DFT results

crystal & space group & method & cell volume per atom [Å^3/atom] & experimental value \\
\hline
TiO$_{2}$ & P6$_{2}$22 & MACE-MPA-0+D3(BJ) (machine-learned potential) & 20.0 & TiO2 (P42/mnm): volume = 10.41 Å³/atom (diffraction) \\
InNi$_{2}$Sc$_{2}$ & P4/mbm & PET-OMat-S (machine-learned potential) & 17.2 & - \\
Al$_{2}$InP$_{3}$ & Imm2 & PET-OMAD-S (machine-learned potential) & 21.9 & - \\
jadeite (AlNaSi$_{2}$O$_{6}$) & - & MACE-MPA-0 (machine-learned potential) & 10.5 & volume = 10.06 Å³/atom (diffraction) \\
WSSe & Cm & PBE+D3(BJ) & 18.6 & - \\
CdYCsN$_{2}$ & P$\bar{4}$m2 & PW91 & 25.0 & - \\
Nb$_{2}$Y$_{5}$LaO$_{14}$ & C2/m & SevenNet-0+D3(BJ) (machine-learned potential) & 13.4 & - \\
CuIr$_{2}$ & I4/mcm & DFT-PBEsol & 13.5 & - \\
CuZnF$_{4}$ & I4/mcm & DFT-PBE & 11.2 & - \\
alpha-PtO$_{2}$ & P$\bar{3}$m1 & PBE+D3(BJ) & 11.8 & - \\
ordered Sr$_{0.5}$Ca$_{0.5}$ & Pmma & DFT-PBEsol & 46.3 & - \\
YLaO$_{3}$ & C2/m & DFT-r2SCAN & 15.0 & - \\
ordered Hg$_{0.5}$Zn$_{0.5}$Te & R3m & DFT-PBEsol & 31.0 & - \\
ordered Si$_{0.75}$Ge$_{0.25}$ & P$\bar{4}$m2 & DFT (LDA) & 20.3 & - \\
SnTi$_{3}$Mg$_{2}$O$_{10}$ & Cm & SevenNet-l3i5 (machine-learned potential) & 12.2 & - \\
rock-salt SrSe & - & PET-OMat-S (machine-learned potential) & 31.3 & volume = 30.23 Å³/atom (diffraction) \\